Computed values

According to PET-OMat-S (machine-learned potential), Cd3Y2Pb3 [P-6m2] has an E_f of -0.09 eV per atom.
According to PBEsol, gamma-Si3N4 [Fd-3m] (-1.2% biaxial strain in the (001) plane) has a crystal density of 4.071 g/cc, an average nearest-neighbour interatomic distance of 1.794 Å, a shortest N–neighbor distance in the first coordination shell of 1.767 Å, a d_max from N to its first coordination shell of 1.889 Å and a lattice strain perpendicular to the (001) planes of 0.873 %. When Si3N4 (cubic spinel, Fd-3m) is measured, the density is 3.93 g/cm³ (approximate, high-pressure phase metastable at ambient pressure).
At the PBEsol+D3(BJ) level, GaB3N2P2 [P3m1] shows a calculated band-gap energy of 0.00 eV.
At the PBE level, BiSbO4 [I41/a] shows a cell length a of 5.391 Å, a c of 11.62 Å, a crystal density of 7.763 g/cc, an average nearest-neighbour interatomic distance of 2.014 Å, a shortest Bi–neighbor distance in the first coordination shell of 2.431 Å and a d_max from Bi to its first coordination shell of 2.519 Å.
At the PBE0@PBE level, ordered AlAs0.125P0.375Sb0.5 [R3m] (under 4.5 GPa pressure) shows a calculated band-gap energy of 1.52 eV.
According to MACE-MPA-0 (machine-learned potential), RuNiAl2 [P4/mmm] (under biaxial strain of +0.8% in the (001) plane) has an energy difference ΔE with respect to the unstrained lattice of 1.912 meV atom⁻¹ and an average in-plane stress (tensile positive) of 2.938 GPa.
At the r²SCAN level, CdIn2GeO6 [P-6m2] shows a cell length a of 3.482 Å, a c of 12.43 Å, a crystal density of 6.500 g/cc and an average nearest-neighbour interatomic distance of 1.986 Å.
At the non-SCC DFTB (tight binding) level, quartz (SiO2) [P3221] (+2% (0001) biaxial strain, out-of-plane dimension fixed) shows a lowest zone-center optical phonon frequency (negative if imaginary) of 96.53 cm^-1.
At the PBE+D3(BJ) level, arsenolamprite (As) shows a cell length a of 3.751 Å, a lattice parameter b of 10.82 Å, a c of 4.278 Å, a crystal density of 5.734 g/cc, an average nearest-neighbour interatomic distance of 2.488 Å and a shortest As–neighbor distance in the first coordination shell of 2.488 Å. When As (Cmce) is measured, a = 3.64, b = 11.09, c = 4.46 Å (orthorhombic black-phosphorus type, X-ray diffraction, on the paper's own axes) and the density is 5.577 g/cm³ (arsenolamprite, calculated from X-ray cell).
At the EAM (force field) level, PtAgCuAl [Pmmm] (+2% (001) biaxial strain, out-of-plane dimension fixed) (remark: doubtful: it relaxed to a cell whose proportions differ from the given one's by over 8%) shows an energy difference ΔE with respect to the unstrained lattice of 9.604 meV atom⁻¹ and an average in-plane stress (tensile positive) of 4.906 GPa.
According to PBEsol, ScAsO4 [I-4] has a G_Hill of 7.71 GPa, a VRH-averaged elastic modulus E of 18.48 GPa, a C11 of 26.97 GPa, a C12 of -6.11 GPa and a C13 of 6.69 GPa.
At the PBE level, fcc Ta shows an electronic density of states near the Fermi level (within about 0.2 eV) of 1.196 states/eV per atom and a mean carrier speed at the Fermi energy of 5.633 10⁵ m/s.
According to GFN1-xTB (tight binding), ScTi3N4 [Pm-3m] has an atomic volume of 9.3 Å^3/atom.
At the PBEsol0 level, wurtzite AlN [P63mc] (-1.5% biaxial strain in the (11-20) plane) shows a calculated band-gap energy of 6.18 eV. In the lab, unstrained AlN (hexagonal, P63mc) shows a band gap of 6.28 eV (0 K).
According to PBE+D3(BJ), LiCaAlF6 [P-31c] (under biaxial strain of -1.5% in the (0001) plane) has a calculated E_g^dir of 8.033 eV. Experiment gives unstrained LiCaAlF6 (Li2ZrF6 type, P-31c) a band gap of 12.65 eV.
At the SevenNet-0 (machine-learned potential) level, Sc3YIn2Al3N9 [P31m] shows an atomic volume of 11.3 Å^3/atom.